A 2D sheet of Ga2SeS was studied in r2SCAN (remark: doubtful), where its EA equals 3.75 eV. A 2D sheet of monoclinic SnGeS4 (P2/m) (2-layer-thick film) was studied in r2SCAN, where its EA equals 5.61 eV. Within PBEsol, a (0 0 1) slab of tetragonal lithium indate (I41/amd) (t_film = 9.3 Å) is found to have an EA of 4.20 eV. A (1 1 0) slab of monoclinic yttrium orthoniobate (t_film = 9.6 Å) was studied in optB88-vdW, where its EA equals 2.15 eV. The (100) surface of PNbS4 (I-4) (11.3 Å film) was studied in HSE06 (remark: doubtful: the cells may differ in a second way, such as a distortion that only some of them made, so their differences needn't come from the stated change), where its EA equals 5.15 eV. Within LDA, the (11-20) surface of MgZnSSe (P3m1) (6.0 Å film) is found to have an EA of 3.70 eV. Within PBEsol, a (0 1 0) slab of orthorhombic HfRuTiN3 (Imm2) (t_film = 8.3 Å) is found to have an EA of 3.62 eV. As measured, the (110) surface of GaAs (F-43m) has an electron affinity of 4.07 eV (single crystal, (110) face, photoelectric threshold minus gap). Within PBEsol, a (1 1 0) slab of zincblende gallium monoarsenide (t_film = 4.0 Å) is found to have an EA of 3.73 eV. A (1 1 0) slab of zincblende boron monoarsenide (t_film = 16.9 Å) was studied in PBE+D3(BJ), where its EA equals 4.69 eV. Experimentally, the (110) surface of GaP (F-43m) has an electron affinity of 3.74 eV ((110) face, photoemission ionisation energy less the band gap). The (110) surface of zinc-blende GaP (F-43m) (9.7 Å film) was studied in PBEsol, where its EA equals 4.46 eV. A 2D sheet of trigonal PtPBr (P3m1) (1L) was studied in optB88-vdW (remark: doubtful), where its EA equals 4.56 eV. A thin film exposing the (100) face of Al5P3As2 (film thickness ~8 Å, {110}-oriented with respect to the parent cubic axes) was studied in HSE06, where its EA equals 4.05 eV. A (0 1 0) slab of orthorhombic Sr3As4 (Fdd2) (t_film = 13.3 Å) was studied in HSE06@PBE, where its EA equals 2.50 eV. Within vdW-DF-cx, a sheet of Mo2SSe3 (P2/m) (2 layers) is found to have an EA of 4.36 eV. Within PBE, a (11-20) slab of ilmenite magnesium metastannate (t_film = 7.9 Å) is found to have an EA of 5.49 eV. Within r²SCAN+rVV10, the (11-20) surface of SnGe3 (R3m) (6.4 Å film, hydrogen-capped) is found to have an EA of 3.65 eV. Within HSE06, a neutral sulfur-on-molybdenum antisite defect in a sheet of MoW2S6 (36-atom simulation cell) is found to have an EA of 4.73 eV. A (1 0 0) slab of orthorhombic indium monoiodide (Cmcm) (t_film = 7.1 Å) was studied in LDA, where its EA equals 3.80 eV. When SnS (Pnma) is measured, the electron affinity is 3.65 eV (single crystal, 300 K, XPS and IPES). The (010) surface of alpha-SnS (Pnma) (6.0 Å film) was studied in PBEsol (remark: doubtful), where its EA equals 4.24 eV. A 2D sheet of rhombohedral InGaSSe (R3m) (1L) was studied in PBE+D3(BJ), where its EA equals 4.51 eV. A (11-20) slab of CuPt-ordered AlGaAs2 (R3m) (t_film = 10.0 Å) was studied in HSE06@PBE, where its EA equals 4.14 eV. A (1 0 0) slab of tetragonal bismuth oxysulphide (I4/mmm) (t_film = 3.8 Å) was studied in PBEsol, where its EA equals 3.39 eV. Within LDA+U, a 2D sheet of monoclinic MnC2O6 (P21/c) (2-layer-thick film) is found to have an EA of 7.15 eV. Measurements on ZrO2 (phase not stated) find an electron affinity of 2.5 eV. A (1 0 0) slab of tetragonal zirconium(IV) oxide (P42/nmc) (t_film = 5.4 Å) was studied in PBE0@PBE, where its EA equals 1.13 eV. Within PBEsol, a (0 1 0) slab of orthorhombic GaAl2Sb3 (Imm2) (t_film = 19.6 Å) is found to have an EA of 4.13 eV. Within PBEsol, a (1 0 0) slab of orthorhombic Si2CGe (Pmn21) (t_film = 8.4 Å) is found to have an EA of 4.56 eV. A 2D sheet of rhombohedral InGaSe2 (R3m) (3-layer-thick film) was studied in PBE+D3(BJ) (remark: doubtful), where its EA equals 4.91 eV. Within PBEsol, a (11-20) slab of rhombohedral Cd4SSeTe2 (R3m) (t_film = 6.6 Å) is found to have an EA of 3.98 eV. The (11-20) surface of GaAlAsSb (R3m) (10.6 Å film) was studied in HSE06@PBE, where its EA equals 4.06 eV. A (1 0 0) slab of tetragonal In2GaAs3 (I-4m2) (t_film = 8.4 Å) was studied in HSE03, where its EA equals 3.77 eV. A sheet of SnGeSeTe (Pmc21) (2 layers) was studied in HSE06@PBE (remark: doubtful), where its EA equals 3.37 eV. A (0 1 0) slab of orthorhombic AlGa2As3 (Cmc21) (t_film = 3.5 Å) was studied in HSE06@PBE, where its EA equals 3.03 eV.